Calculated properties

We ran PET-MAD-S 1.6 (machine-learned potential) on Y4P2SeS2 (P-42m, no. 111) and found that its incompressibility is 51 GPa.
We ran LDA on a nanosheet of BP (P6_3/mmc, no. 194) (number of layers: 2) and found that its ionisation energy is 5.4 eV.
When Si substituting for Al (4-fold site) in Al2NP (R3m, no. 160) (7.14% Si-doped) is calculated with PBEsol, the lattice parameter a is 3.434 Å, the avg. dopant–NN distance is 1.809 Å and the relative change in volume per atom is -1.209 %.
Experimentally, WSSe (P3m1) has an optical gap of 1.89 eV (film, 1 layer, 4 K, reflectance contrast and photoluminescence). When a nanosheet of WSSe (P-3m1, no. 164) (number of layers: 3) is calculated with HSE06, the computed band gap is 1.4 eV.
When a neutral Ti self-interstitial in ordered Zr0.25Ti0.75O2 (Pm, no. 6) (24 atoms per supercell) is calculated with r2SCAN, the maximum atomic displacement in the host lattice is 0.397 Å.
When C substituting for N in V3GeN (Cmcm, no. 63) (substituted fraction x = 1/6) is calculated with LDA, the density of states within about 0.4 eV of the Fermi energy is 0.797 states/eV per atom.
Experimentally, undoped BiSI (Pnma) has a band gap of 1.59 eV. We ran HSE06@PBE on Te substituting for I in demicheleite-(I) (BiSI) (substituted fraction x = 1/8) and found that its computed width of the largest electronic gap close to EF is 1.135 eV, its computed energy separation between the highest filled and lowest empty states is 0.783 eV, its M_tot per cell is 1 μB and its maximum local spin moment is 0.308 μB.
When Ge substituting for P in Ba3Zn3P2TeO14 (P321) (1 in 4) is calculated with PBE, the lattice parameter a is 8.657 Å, the lattice parameter c is 5.368 Å, the ⟨dNN⟩ (dopant site, 4-fold coordination) is 1.775 Å and the relative change in volume per atom is 1.046 %.
We ran PBE on L10 PtZn (P4/mmm, no. 123) and found that its density of states within about 0.4 eV of the Fermi energy is 0.225 states/eV per atom.
We ran PBEsol on TiTaNb2C4(110) (P4mm, no. 99) (t_film = 8.8 Å) and found that its work function φ is 3.7 eV.
When ThPb (R-3m, no. 166) is calculated with LDA, the computed band gap is 0.0 eV.
When ScIn2Cu3O6(010) (C2/m, no. 12) (t_film = 4.9 Å) is calculated with r2SCAN, the ionisation energy is 4.6 eV.
When neutral antisite Mg on the vanadium sublattice in MgV2O6 (C2/m, no. 12) (27 atoms per supercell) is calculated with PBE (remark: doubtful), the M_tot per cell is 3.001 μB.
We ran PBEsol+D3 on Ge substituting for In in InGaAlP3 (P3m1) (1 in 4) (remark: doubtful) and found that its M_tot per cell is 0.240 μB and its maximum local spin moment is 0.037 μB.
We ran PBEsol on Cs2IrCl6(111) (Fm-3m, no. 225) (t_film = 5.8 Å) and found that its work function φ is 5.6 eV.
We ran PBE on CaHfO2F2(11-20) (R3m, no. 160) (t_film = 5.5 Å) and found that its ionisation energy is 6.9 eV.